Benchmark for GeP3 (R-3m)

Lattice constant c: calculated: DFT-PBEsol 9.502 Å | experiment: 9.932 Å (diffraction)
Volume: calculated: r2SCAN+rVV10 17.82 Å³/atom; PBE+rVV10L 17.89 Å³/atom; r2SCAN+D4 17.74 Å³/atom; DFT-r2SCAN 18.18 Å³/atom; PET-MAD-S 1.6 (machine-learned potential) 17.88 Å³/atom; WC 17.47 Å³/atom; DFT-PBE 18.31 Å³/atom; DFT-PBEsol 17.05 Å³/atom | experiment: 17.81 Å³/atom (diffraction)
Lattice constant a: calculated: DFT-PBEsol 7.052 Å | experiment: 6.989 Å (SnP3 type, high-pressure phase, hexagonal axes); 7.05 Å (diffraction)